Calculated properties

Task: estimate the PBE+D3(BJ) result for Sn$_2$TaS$_3$Se$_3$ in P3m1, trigonal (pressure: 1 GPa).
Answer: DOS near E$_F$ (about ±0.2 eV) 0.236 states/eV per atom

Q: What does Stillinger-Weber (force field) give for Hg$_2$CdTe$_3$ in Imm2, orthorhombic (biaxially strained by -2.4% in the (001) plane)?
A: The cell volume per atom is 33.1 Å³ per atom.

Task: estimate the DFT (PBEsol) result for zinc-blende ZnTe (biaxially strained by +2.4% in the (001) plane) (remark: without LO-TO splitting).
Answer: highest phonon wavenumber at q = 0 (without LO–TO splitting) 175 cm⁻¹
In experiments on unstrained ZnTe (F-43m), the highest zone-centre phonon is 176.8 cm⁻¹ (inelastic neutron scattering at room temperature).

Task: estimate the HSE06@PBE result for WMo3O12 in Pm (+1.5% uniaxial strain along [100], other dimensions held).
Answer: calculated band gap E$_g$ 3.30 eV

Task: estimate the DFT (PBEsol) result for Sr3TiMoO7 in I4mm.
Answer: lattice constant a 3.896 Å, c 20.53 Å, calculated density 5.527 g/cm^3, avg. NN distance r$_{NN}$ 2.106 Å, d$_{min}$(Mo–first shell) 1.948 Å and distance from molybdenum to the furthest atom in its first coordination sphere 2.064 Å

Task: estimate the HSE06 hybrid DFT result for SnSrO$_3$ in R-3m, rhombohedral (at the lattice parameters of SrTiO$_3$).
Answer: calculated band gap E$_g$ 5.03 eV
In experiments on unstrained SnSrO3 (Pnma), the band gap is 4.1 eV.

Task: estimate the r2SCAN meta-GGA result for a sheet of CaGeSe3 (remark: doubtful).
Answer: electron work function 6.99 eV

Task: estimate the HSE06 hybrid DFT result for InCu$_2$ScO$_4$ in C2/m, monoclinic.
Answer: calculated band gap E$_g$ 2.54 eV

Q: What does revTPSS give for TaScN$_2$ in P6$_3$/mmc, hexagonal (+1.5% shear deformation between [11-20] and [0001])?
A: The DOS near E$_F$ (about ±0.2 eV) is 0.015 states/eV per atom.

Task: estimate the DFT-LDA result for Ti$_2$Pb$_2$Te$_5$ in P-3m1, trigonal (remark: doubtful: it includes the strain energy of another functional's geometry).
Answer: enthalpy of formation -0.43 eV/atom

Task: estimate the r2SCAN meta-GGA result for bcc Cd.
Answer: DOS near E$_F$ (about ±0.2 eV) 0.389 states/eV per atom

Q: What does DFT (PBEsol) give for PdFeB$_2$ in Amm2, orthorhombic (biaxially strained by +2.4% in the (001) plane)?
A: The net spin moment is 0.35 Bohr magnetons per atom.

Task: estimate the DFT (PBEsol) result for Pb2HfSnO6 in I4mm (remark: without LO-TO splitting).
Answer: highest phonon wavenumber at q = 0 (without LO–TO splitting) 801 cm⁻¹

Task: estimate the PBE+U result for CrCaNaF$_6$ in P-31c, trigonal.
Answer: maximum local spin moment 2.910 Bohr magnetons

Q: What does DFT (PBE) give for Ir$_3$TaO$_8$ in Cmmm, orthorhombic (ε_[001] = -0.75%, uniaxial)?
A: The distance from iridium to the furthest atom in its first coordination sphere is 2.080 Å and the mean lateral strain ε$_{lat}$ is 0.298 %.

Task: estimate the LDA (VWN) result for Al$_3$Ag$_2$Y in P6/mmm, hexagonal.
Answer: DOS near E$_F$ (about ±0.4 eV) 0.403 states/eV per atom

Q: What does DFT (PBEsol) give for InAlO3 in R32?
A: The cell volume per atom is 10.6 Å³ per atom.

Q: What does vdW-DF2 give for FeCl$_2$ in R-3m, rhombohedral (biaxially strained by +0.75% in the (0001) plane)?
A: The cell volume per atom is 23.1 Å³ per atom.
When unstrained FeCl2 (R-3m) is measured, the volume is 21.91 Å³/atom (diffraction).

Q: What does HSE06+D3(BJ) give for 4H-SiC in P6$_3$mc, hexagonal (pressure: 9 GPa)?
A: The calculated band gap E$_g$ is 3.19 eV.
Experimentally, SiC (4H, P63mc) at ambient pressure has a band gap of 3.1 eV (298 K).

Task: estimate the B3LYP result for Y3InN4 in R-3m.
Answer: calculated smallest direct gap 2.937 eV

Q: What does DFT (PBE) give for SnHfO$_4$ in P-4m2, tetragonal?
A: The cell volume per atom is 11.7 Å³ per atom.

Task: estimate the SevenNet-0 (machine-learned potential) result for chalcopyrite GaCuSe$_2$ in I-42d, tetragonal (biaxially strained by -1.6% in the (001) plane).
Answer: cell volume per atom 22.4 Å³ per atom
Measurements on unstrained GaCuSe2 (I-42d) find a volume of 21.76 Å³/atom (293 K, diffraction).

Q: What does PBE0 give for ZnMg$_2$O$_3$ in P-3m1, trigonal (ε_[0001] = -3.6%, uniaxial)?
A: The calculated band gap E$_g$ is 5.59 eV.

Task: estimate the RPBE result for BaSrZrTiO6 in Pmmm (remark: doubtful: it includes the strain energy of another functional's geometry).
Answer: enthalpy of formation -2.98 eV/atom

Task: estimate the DFT (PBEsol) result for hexagonal V$_2$N (ε_[11-20] = -1%, uniaxial).
Answer: DOS near E$_F$ (about ±0.2 eV) 0.538 states/eV per atom, strain energy per atom 1.216 meV per atom and uniaxial stress σ (positive in tension) -3.713 GPa

Q: What does DFT-LDA give for InGa$_3$N$_4$ in Pm-3m, cubic?
A: The cell volume per atom is 10.1 Å³ per atom.

Task: estimate the MACE-MPA-0 (machine-learned potential) result for Sn$_2$InKO$_6$ in P4/mmm, tetragonal.
Answer: enthalpy of formation -1.52 eV/atom

Q: What does r2SCAN meta-GGA give for a sheet of SnTaS$_3$Se (under an in-plane biaxial strain of +1%)?
A: The DOS near E$_F$ (about ±0.2 eV) is 0.355 states/eV per atom, the strain energy per atom is 1.538 meV per atom and the average in-plane stress (tensile positive) is 0.709 N/m.

Q: What does DFT (PBE) give for rock-salt GeSe in Fm-3m?
A: The calculated density is 5.542 g/cm^3, the avg. NN distance r$_{NN}$ is 2.832 Å, the lattice constant a is 5.664 Å and the average Ge-site bond length (6 nearest neighbors) is 2.832 Å.
Measurements on GeSe (Fm-3m) find a = 5.73 Å (high-temperature cubic B1). Measurements on GeSe (orthorhombic, Pnma) find a density of 5.529 g/cm³.

Q: What does r²SCAN+D4 give for Li2Au3Cl6 in C2/m (remark: doubtful: the average over energy may be far from the value at the Fermi level itself, and can even change the other way)?
A: The DOS near E$_F$ (about ±0.4 eV) is 0.350 states/eV per atom.

Q: What does DFT (PBEsol) give for SnSiO4 in C2 (+0.75% uniaxial strain along [010])?
A: The distance from tin to the furthest atom in its first coordination sphere is 1.945 Å and the mean lateral strain ε$_{lat}$ is -0.263 %.

Q: What does DFT (PBEsol) give for MoSiC$_2$ in P3m1, trigonal (biaxially strained by +2% in the (10-10) plane)?
A: The wavenumber of the lowest-lying optical phonon at the Brillouin zone centre (negative if imaginary) is 154.7 cm⁻¹.